Simulation summary

Q: What does PET-OMat-S (machine-learned potential) give for GdB3C3 (R3m, no. 160) (remark: without LO-TO splitting)?
A: The maximum zone-center phonon frequency (no LO-TO splitting) is 1074 cm-1.

Measurements on BeSe (F-43m) find a highest zone-centre phonon of 501 cm⁻¹ (film, Raman scattering).
Task: estimate the GGA-PBEsol result for zincblende beryllium selenide (F-43m, no. 216) (-2% uniaxial strain along [110]) (remark: without LO-TO splitting).
Answer: maximum zone-center phonon frequency (no LO-TO splitting) 523 cm-1

Q: What does MACE-MPA-0 (machine-learned potential) give for RuZrSr2O6 (P4/mmm, no. 123) (remark: not the ground state; without LO-TO splitting)?
A: The maximum zone-center phonon frequency (no LO-TO splitting) is 714 cm-1.

Task: estimate the SevenNet-l3i5 (machine-learned potential) result for ZrN (P63/mmc) (remark: without LO-TO splitting).
Answer: maximum zone-center phonon frequency (no LO-TO splitting) 736 cm-1

Q: What does PET-MAD-S 1.6+D3(BJ) (machine-learned potential) give for GeSSe (P3m1, no. 156) (remark: without LO-TO splitting)?
A: The maximum zone-center phonon frequency (no LO-TO splitting) is 364 cm-1.

Task: estimate the GGA-PBEsol result for GaInPAs (R3m, no. 160) (-0.75% uniaxial strain along [0001]) (remark: without LO-TO splitting).
Answer: maximum zone-center phonon frequency (no LO-TO splitting) 318 cm-1

Q: What does PET-OMat-S (machine-learned potential) give for AlIn2N2Sb (P3m1, no. 156) (remark: without LO-TO splitting)?
A: The maximum zone-center phonon frequency (no LO-TO splitting) is 705 cm-1.

Task: estimate the MACE-MPA-0 (machine-learned potential) result for In6CS (P-6m2) (remark: without LO-TO splitting).
Answer: maximum zone-center phonon frequency (no LO-TO splitting) 569 cm-1